Simulation summary

Ba2H3NO6 (P-62m, #189), Ba-site Sr (Sr_Ba), 1 in 4; r²SCAN; lattice parameter along the a axis: 6.858 Å; unit cell dimension c: 3.738 Å; ⟨d⟩ from the doped site to its 15 NNs: 2.816 Å; atomic volume change ΔΩ/Ω_0: -3.765 %
Co2Cu (P2/m, #10), Cu-site Pd (Pd_Cu), 8.33% Pd; PBEsol; lattice parameter along the a axis: 4.339 Å; b-axis length: 2.464 Å; unit cell dimension c: 6.084 Å; ⟨d⟩ from the doped site to its 12 NNs: 2.526 Å; atomic volume change ΔΩ/Ω_0: 1.111 %
ordered Cd0.5Zn0.5S, (11-20) slab, about 8 Å thick (on the ordered crystal's own axes); PBEsol; lattice parameter along the a axis: 6.531 Å; b-axis length: 6.820 Å; mean NN distance: 2.329 Å; separation of the outermost nuclei along the surface normal: 6.557 Å
ZrGa2 (Cmmm, #65), Ga-site Zn (Zn_Ga) (site 2 of 3), 6.25% Zn; PBE; lattice parameter along the a axis: 4.004 Å; b-axis length: 12.97 Å; unit cell dimension c: 4.154 Å; ⟨d⟩ from the doped site to its 12 NNs: 2.911 Å; atomic volume change ΔΩ/Ω_0: -0.237 %
GaAlAsP (P3m1); r²SCAN; lattice parameter along the a axis: 3.924 Å; unit cell dimension c: 6.467 Å; D_calc: 3.901 g/cc; mean NN distance: 2.393 Å; avg. distance from P to its 4 NNs: 2.390 Å
orthorhombic LiGaSe2; PBEsol; lattice parameter along the a axis: 6.879 Å; b-axis length: 8.284 Å; unit cell dimension c: 6.578 Å; vs experimental value: a = 6.832, b = 8.237, c = 6.535 Å (diffraction, on the paper's own axes)
Pt3S2Se4 (C2/m, #12); r2SCAN+rVV10; lattice parameter along the a axis: 12.47 Å; b-axis length: 3.663 Å; unit cell dimension c: 8.294 Å
CoCuSi4 (R-3m); PBEsol; lattice parameter along the a axis: 3.855 Å; unit cell dimension c: 18.81 Å